Within PBEsol, hcp Sc is found to have a resistivity from phonons at 300 K (in the basal plane) of 61.81 μΩ cm, a resistivity from phonons at 300 K (along c) of 23.59 μΩ cm, an electron-phonon coupling constant λ of 0.493 and an electrons' mean free path at 300 K of 2.344 nm. Experimentally, it has a resistivity of 70.9 μΩ cm (in the basal plane, 295 K, handbook value) and a resistivity of 30 μΩ cm (hcp, along c, 298 K). RbIF6 in R-3m was studied in r²SCAN (remark: doubtful), where its mean electron effective mass equals 4.18 electron masses. Ag2SrSe2 in P-3m1 was studied in r²SCAN, where its lowest optical phonon at the zone centre (negative if imaginary) equals 50.67 cm⁻¹. Within r²SCAN, CuCo2Ti3 in P4/mmm (biaxial ε_∥ = +3%, (001) plane) (remark: doubtful) is found to have a lowest optical phonon at the zone centre (negative if imaginary) of 114.3 cm⁻¹. Zr3CuN in Pmmm was studied in r²SCAN+rVV10, where its density of states within about 0.2 eV of the Fermi level equals 0.640 states/eV per atom. theta-Al2O3 was studied in r²SCAN, where its calculated smallest direct gap equals 5.855 eV. In the lab, Al2O3 (α, R-3c) shows a band gap of 8.8 eV (300 K). Within LDA, Y3InO in Pm-3m is found to have a volume of 20.4 Å³ per atom. Within MACE-MPA-0 (machine-learned potential), ZrNbP2 in R3m is found to have a shear modulus (Hill average) of 71.80 GPa, a Young's modulus (Hill average) of 176.7 GPa, an elastic constant C11 of 185.7 GPa, an elastic constant C12 of 35.49 GPa, an elastic constant C13 of 89.33 GPa and an elastic constant C33 of 204.0 GPa. CoFeSrSi2 in I-4m2 (biaxial ε_∥ = +2.25%, (001) plane) was studied in HISS, where its density of states within about 0.2 eV of the Fermi level equals 0.267 states/eV per atom, its energy relative to the unstrained cell equals 14.84 meV/atom and its mean in-plane stress, positive in tension equals 6.149 GPa. Within optPBE-vdW, ordered Mg0.5Cd0.25Zn0.25O in P-4m2 (+0.5% [001] uniaxial strain) is found to have a volume of 13.4 Å³ per atom. Within r²SCAN-L, TiPdGe in P-62m is found to have a density of states within about 0.2 eV of the Fermi level of 0.485 states/eV per atom. Within LDA, YCdAsSe in R3m is found to have a formation energy of -0.75 eV per atom. Ni4TeS3 in Pm (+0.75% uniaxial strain along [100]) was studied in r²SCAN+rVV10, where its longest distance from Te to its first shell of neighbours equals 2.594 Å and its mean transverse strain equals -0.228 %. Within OFR2, Zr2CO in R-3m (+1% strain along [0001], no Poisson relaxation) is found to have a calculated band gap of 0.00 eV. Within HSE06, Cs2GeCl5Br in I4mm (+0.8% [110] uniaxial strain) is found to have a lowest optical phonon at the zone centre (negative if imaginary) of 39.28 cm⁻¹. Within PBEsol0, SnC in P3m1 (biaxial ε_∥ = +2.4%, (0001) plane) is found to have a calculated smallest direct gap of 1.902 eV. Within LDA, Pt4NiAl3 in I4/mmm is found to have a density of states within about 0.4 eV of the Fermi level of 0.423 states/eV per atom. Within PBEsol0, ZrTi2GeO8 in I-4 is found to have a lowest optical phonon at the zone centre (negative if imaginary) of 137.0 cm⁻¹. ordered Ga0.5Al0.5BSb2 in Pmm2 (+3% (001) biaxial strain, out-of-plane dimension fixed) was studied in PET-OMat-S (machine-learned potential), where its lowest optical phonon at the zone centre (negative if imaginary) equals 65.51 cm⁻¹. Within HSE06, PbMnRb2S4 in I-42m (remark: not the ground state) is found to have a highest zone-centre vibration of the computed cell of 325.4 cm⁻¹ and a largest spin moment on one atom of 4.516 μB. CaMnCr4Se8 in F-43m was studied in MACE-MPA-0 (machine-learned potential), where its formation energy equals -0.69 eV per atom. Li3SeO4F in P-43m was studied in PBEsol, where its volume equals 11.1 Å³ per atom. La2S3 in Pnma was studied in r²SCAN, where its formation energy equals -2.54 eV per atom. In the lab, La2S3 (Pnma) shows a formation enthalpy of -1287 kJ/mol (orthorhombic). Within PBEsol, HfSr2Se4 in Pbam (remark: doubtful) is found to have a mean electronic relative permittivity of 7.407 and a long-wavelength refractive index (mean over directions) of 2.722.